Calculations on TlBO3 in R-3c with DFT-HSE06 yield a calculated band-gap energy of 2.30 eV. Calculations on K3BiCl6 in P42/m with DFT-HSE06 yield a calculated band-gap energy of 4.70 eV. Calculations on InBa2O3F in #129 with r2SCAN+rVV10 yield a calculated band-gap energy of 2.86 eV. In the lab, it shows a band gap of 4.28 eV (powder, diffuse reflectance). Calculations on Cd3TeS2 in #36 with DFT-HSE06 yield a calculated band-gap energy of 1.90 eV. With DD-RSH-CAM with spin-orbit coupling, we obtain for LaAg5F8 (lanthanum silver fluoride) in #119 a calculated band-gap energy of 5.01 eV. Calculations on wurtzite MgS in P63mc with DD-RSH-CAM yield a calculated band-gap energy of 5.61 eV. Calculations on In3AsSe6 in #2 with DD-RSH-CAM with spin-orbit coupling yield a calculated band-gap energy of 1.58 eV. With DFT-HSE06, we obtain for CsDyCdSe3 (cesium dysprosium cadmium selenide) in #63 (remark: 4f levels left out) a calculated band-gap energy of 3.07 eV. In experiments on it, the band gap is 2.57 eV (single crystal, (010) face). Calculations on Ag16Hg8Ge7TcO32 in #3 with DFT-HSE06 yield a calculated band-gap energy of 0.00 eV. With DFT-HSE06, we obtain for ilmenite-type zinc tin trioxide in #148 a calculated band-gap energy of 3.43 eV. In the lab, it shows an optical gap of 3.7 eV (at an unstated temperature, by optical absorption). With DD-r2SCANH with spin-orbit coupling, we obtain for PdSe2O5 in #15 a calculated band-gap energy of 3.84 eV. Calculations on Ti3Sn2O10 (titanium tin oxide) in #35 with DFT-HSE06 yield a calculated band-gap energy of 3.42 eV.